Task: estimate the HSE06 result for Ni3V2O8 (P4332) (remark: the magnetic order is undecided).
Answer: largest atomic magnetic moment 1.70 μ_B and spontaneous magnetization 0.08 T
In experiments on Ni3V2O8 (Cmce), the ordered moment is 2.4 μB (single crystal, for Ni, 0.1 K, single-crystal neutron diffraction).

Q: What does r²SCAN+U give for CaCeAlSiO6 (R3) (remark: the magnetic order is undecided)?
A: The largest atomic magnetic moment is 0.95 μ_B, the spontaneous magnetization is 0.12 T and the energy of the lowest non-ferromagnetic order relative to the ferromagnetic state is 0.0 meV per magnetic atom.

Task: estimate the r²SCANh result for triclinic AgMgGe₂₂O₄₆ (No. 2) (remark: the magnetic order is undecided).
Answer: largest atomic magnetic moment 0.49 μ_B and spontaneous magnetization 0.02 T

Task: estimate the r2SCAN result for monoclinic NiFe₂InTe₃ (No. 12).
Answer: largest atomic magnetic moment 2.92 μ_B, spontaneous magnetization 0.00 T, magnitude of the spin polarisation P at the Fermi energy 0.00 % and energy of the lowest non-ferromagnetic order relative to the ferromagnetic state -14 meV per magnetic atom

Q: What does r2SCAN give for rhombohedral Ni₄VO₈ (No. 160) (remark: the magnetic order is undecided)?
A: The largest atomic magnetic moment is 1.51 μ_B and the spontaneous magnetization is 0.00 T.

Q: What does r2SCAN give for hexagonal Mn₃Fe₇Ge₆ (No. 189)?
A: The largest atomic magnetic moment is 3.39 μ_B, the spontaneous magnetization is 1.46 T, the magnitude of the spin polarisation P at the Fermi energy is 38 % and the energy of the lowest non-ferromagnetic order relative to the ferromagnetic state is 10 meV per magnetic atom.

Task: estimate the r2SCAN result for Ti4CrC5 (I4/m).
Answer: largest atomic magnetic moment 1.71 μ_B, spontaneous magnetization 0.00 T, magnitude of the spin polarisation P at the Fermi energy 0.00 % and energy of the lowest non-ferromagnetic order relative to the ferromagnetic state -58 meV per magnetic atom

Q: What does r2SCAN give for orthorhombic Cs₂Ti₅O₁₀ (No. 63) (remark: the magnetic order is undecided)?
A: The largest atomic magnetic moment is 0.36 μ_B, the spontaneous magnetization is 0.08 T, the magnitude of the spin polarisation P at the Fermi energy is 100 % and the energy of the lowest non-ferromagnetic order relative to the ferromagnetic state is 0.0 meV per magnetic atom.

Task: estimate the r2SCAN result for green phase BaY₂CuO₅.
Answer: largest atomic magnetic moment 0.63 μ_B, spontaneous magnetization 0.00 T and energy of the lowest non-ferromagnetic order relative to the ferromagnetic state -9 meV per magnetic atom
Measurements on it find an ordered moment of 0.55 μB (orthorhombic Pnma, for Cu, neutron diffraction).

Q: What does r2SCAN give for orthorhombic SrRuO₃ (No. 62)?
A: The largest atomic magnetic moment is 1.02 μ_B, the spontaneous magnetization is 0.00 T and the energy of the lowest non-ferromagnetic order relative to the ferromagnetic state is -22 meV per magnetic atom.
In the lab, it shows an ordered moment of 1.4 μB (for Ru, at a low temperature, by neutron diffraction, on a powder) and a saturation magnetisation of 0.2 T.

Task: estimate the r2SCAN result for FeNi24Ga4Ge3 (Pm-3m).
Answer: largest atomic magnetic moment 3.27 μ_B, spontaneous magnetization 0.37 T and magnitude of the spin polarisation P at the Fermi energy 64 %

Task: estimate the r²SCAN+rVV10 result for GeNb2Mo2S8 (Imm2).
Answer: largest atomic magnetic moment 0.29 μ_B, spontaneous magnetization 0.00 T and energy of the lowest non-ferromagnetic order relative to the ferromagnetic state -6 meV per magnetic atom

Q: What does r2SCAN give for triclinic Ce₂Si₂S₇ (No. 2) (remark: the magnetic order is undecided)?
A: The largest atomic magnetic moment is 1.01 μ_B, the spontaneous magnetization is 0.00 T and the energy of the lowest non-ferromagnetic order relative to the ferromagnetic state is -1 meV per magnetic atom.

Task: estimate the r2SCAN result for trigonal Sc₈B₈N₃Cl (No. 156) (remark: the magnetic order is undecided).
Answer: largest atomic magnetic moment 0.22 μ_B, spontaneous magnetization 0.02 T, magnitude of the spin polarisation P at the Fermi energy 3 % and energy of the lowest non-ferromagnetic order relative to the ferromagnetic state 2 meV per magnetic atom

Task: estimate the r2SCAN result for hexagonal CaNi₅ (No. 191).
Answer: largest atomic magnetic moment 0.62 μ_B, spontaneous magnetization 0.38 T, magnitude of the spin polarisation P at the Fermi energy 69 % and energy of the lowest non-ferromagnetic order relative to the ferromagnetic state 30 meV per magnetic atom

Task: estimate the r²SCAN+rVV10 result for Sc3HfC3 (I4132) (remark: the magnetic order is undecided).
Answer: largest atomic magnetic moment 0.06 μ_B, spontaneous magnetization 0.11 T and magnitude of the spin polarisation P at the Fermi energy 2 %

Q: What does r2SCAN give for Sc6Co16Si7 (Fm-3m)?
A: The largest atomic magnetic moment is 1.23 μ_B, the spontaneous magnetization is 0.00 T, the magnitude of the spin polarisation P at the Fermi energy is 0.00 % and the energy of the lowest non-ferromagnetic order relative to the ferromagnetic state is -17 meV per magnetic atom.

Q: What does r²SCAN+rVV10 give for triclinic WSi₇Se₈S₇F (No. 1) (remark: the magnetic order is undecided)?
A: The largest atomic magnetic moment is 1.59 μ_B, the spontaneous magnetization is 0.06 T and the energy of the lowest non-ferromagnetic order relative to the ferromagnetic state is -1 meV per magnetic atom.

Task: estimate the HSE06 result for cubic Ca₃Cu₁₂MgO₁₆ (No. 202).
Answer: largest atomic magnetic moment 0.68 μ_B, spontaneous magnetization 0.00 T and energy of the lowest non-ferromagnetic order relative to the ferromagnetic state -47 meV per magnetic atom

Task: estimate the r²SCAN0 result for monoclinic LiCa₇Mg₁₆F₄₈ (No. 3) (remark: the magnetic order is undecided).
Answer: largest atomic magnetic moment 0.49 μ_B and spontaneous magnetization 0.01 T

Q: What does r²SCAN+U give for rhombohedral Ac₄FeAl₃O₁₂ (No. 166)?
A: The largest atomic magnetic moment is 3.99 μ_B, the spontaneous magnetization is 0.00 T and the energy of the lowest non-ferromagnetic order relative to the ferromagnetic state is -8 meV per magnetic atom.

Q: What does r²SCAN+rVV10 give for monoclinic TcGa₃₁Sn₈Sb₁₆Te₇I (No. 8) (remark: the magnetic order is undecided)?
A: The largest atomic magnetic moment is 0.67 μ_B, the spontaneous magnetization is 0.01 T and the energy of the lowest non-ferromagnetic order relative to the ferromagnetic state is 0.0 meV per magnetic atom.

Task: estimate the r2SCAN result for trigonal MnIrTe₄ (No. 164).
Answer: largest atomic magnetic moment 3.71 μ_B, spontaneous magnetization 0.00 T, magnitude of the spin polarisation P at the Fermi energy 0.00 % and energy of the lowest non-ferromagnetic order relative to the ferromagnetic state -11 meV per magnetic atom

Q: What does r2SCAN give for hexagonal ThIrAlH₂ (No. 194)?
A: The largest atomic magnetic moment is 0.06 μ_B, the spontaneous magnetization is 0.07 T and the magnitude of the spin polarisation P at the Fermi energy is 45 %.

Q: What does r²SCAN+rVV10 give for monoclinic CsV₆Sb₆ (No. 12)?
A: The largest atomic magnetic moment is 0.41 μ_B, the spontaneous magnetization is 0.01 T, the magnitude of the spin polarisation P at the Fermi energy is 9 % and the energy of the lowest non-ferromagnetic order relative to the ferromagnetic state is -112.5 meV per magnetic atom.

Q: What does r2SCAN give for Hf2CuBeAl2 (C2/m) (remark: the magnetic order is undecided)?
A: The largest atomic magnetic moment is 0.40 μ_B, the spontaneous magnetization is 0.18 T, the magnitude of the spin polarisation P at the Fermi energy is 16 % and the energy of the lowest non-ferromagnetic order relative to the ferromagnetic state is 2 meV per magnetic atom.

Q: What does r2SCAN give for tetragonal CoZnGa (No. 129)?
A: The largest atomic magnetic moment is 0.92 μ_B, the spontaneous magnetization is 0.00 T, the magnitude of the spin polarisation P at the Fermi energy is 0.00 % and the energy of the lowest non-ferromagnetic order relative to the ferromagnetic state is -4.8 meV per magnetic atom.

Q: What does r2SCAN give for tetragonal Mn₅Co₈Ir₂Si₅ (No. 87)?
A: The largest atomic magnetic moment is 3.23 μ_B, the spontaneous magnetization is 1.27 T, the magnitude of the spin polarisation P at the Fermi energy is 100 % and the energy of the lowest non-ferromagnetic order relative to the ferromagnetic state is 103 meV per magnetic atom.

Task: estimate the r2SCAN result for PaCo2Al (Fm-3m).
Answer: largest atomic magnetic moment 1.32 μ_B, spontaneous magnetization 0.37 T, magnitude of the spin polarisation P at the Fermi energy 67 % and energy of the lowest non-ferromagnetic order relative to the ferromagnetic state 131 meV per magnetic atom

Q: What does r2SCAN give for orthorhombic Mn₈CoNiPt₆ (No. 63)?
A: The largest atomic magnetic moment is 3.98 μ_B, the spontaneous magnetization is 0.00 T, the magnitude of the spin polarisation P at the Fermi energy is 0.00 % and the energy of the lowest non-ferromagnetic order relative to the ferromagnetic state is -47 meV per magnetic atom.

Task: estimate the r2SCAN result for tetragonal AlGe₃V₈O₁₆ (No. 115).
Answer: largest atomic magnetic moment 2.00 μ_B, spontaneous magnetization 0.00 T, magnitude of the spin polarisation P at the Fermi energy 0.00 % and energy of the lowest non-ferromagnetic order relative to the ferromagnetic state -301 meV per magnetic atom

Q: What does r2SCAN give for rhombohedral GdGe₂₆Si₂₆P (No. 160)?
A: The largest atomic magnetic moment is 7.01 μ_B, the spontaneous magnetization is 0.00 T and the energy of the lowest non-ferromagnetic order relative to the ferromagnetic state is -2 meV per magnetic atom.